Calculated properties

compound  space group  system  theory  remark  volume per atom [A^3/atom]  observed
LuScV2O8  I-4m2  -  HSE06  -  12.2  -
CSi7  Amm2  -  LDA  -  17.0  -
CrRh2Sn  I4/mmm  -1% uniaxial strain along [110]  PBEsol  -  14.6  -
IrRhCdAl  F-43m  -  PBEsol  -  14.8  -
BaAg2Si2  I4/mmm  +2% biaxial strain in the (110) plane  BEEF-vdW  -  23.0  -
LiNi2P2  I4/mmm  +3% biaxial strain in the (001) plane  SG4  -  13.0  unstrained LiNi2P2 (I4/mmm): volume 13.04 Å³/atom (diffraction)
RbAlIn2Cl6  R3  -  HSE06  -  31.3  -
Nb6InSn  Pm-3  +2% uniaxial strain along [001]  PET-MAD-S 1.6 (machine-learned potential)  -  18.9  -
VGeSb  I4mm  -  SCAN  -  16.8  -
Ti2MoAl3  Cmmm  -  PBEsol  -  15.4  -
Hf2Al  I4/mmm  -  LDA  -  19.2  -
ScInGaAl  Pmmm  -  r2SCAN+SOC  -  18.8  -
RuAl2  I4/mmm  -  N12  -  13.7  -
La2SeO  P4/mmm  -  LDA  -  22.2  -
Mo6GeSi2  P-62m  -  PBEsol  -  14.6  -
Hf2V3Pt  R-3m  +0.75% uniaxial strain along [0001]  r2SCAN  -  16.3  -
Cs3VO2S2  Imm2  -  r2SCAN  doubtful: it relaxed to a cell whose proportions differ from the given one's by over 8%  31.9  -
Sc4AsS4  I4/m  -  PBEsol  -  19.4  -
W2MoGeC4  P3m1  +0.5% biaxial strain in the (11-20) plane  PBEsol  -  12.5  -
CoIr3Sb4Te4  R3  -  BLYP+U  -  24.1  -
LiSnBr3  P21/m  -  r2SCAN+D3(BJ)-ATM  -  30.9  -
CuAsTe  Pnma  -  BEEF-vdW  -  26.3  -
SrFe2S4  I4/m  -  HSE06  -  23.8  -
Cd2Pb2SeTe3  R3m  -  HSE06  -  39.2  -
Sc3In2Al2N7  R-3m  -  PET-OMat-S (machine-learned potential)  -  11.1  -
β-silicon nitride  P63/m  -  HSE06  -  10.3  volume 10.40 Å³/atom (295 K, diffraction)
Au5Cu  P4/mmm  -  HSE06  -  16.7  -
BiSF  P3m1  -  PBEsol+D3(BJ)  doubtful: it relaxed to a cell whose proportions differ from the given one's by over 8%  18.5  -
Li2HgSe  Fm-3m  -  HSE06  -  19.3  -
CsRbKIrBr6  F-43m  -  AM05  -  35.4  -
TaMo2  P4/nmm  -  EAM (force field)  -  16.3  -
SrMgPd6  P4/mmm  -  PBEsol  -  16.4  -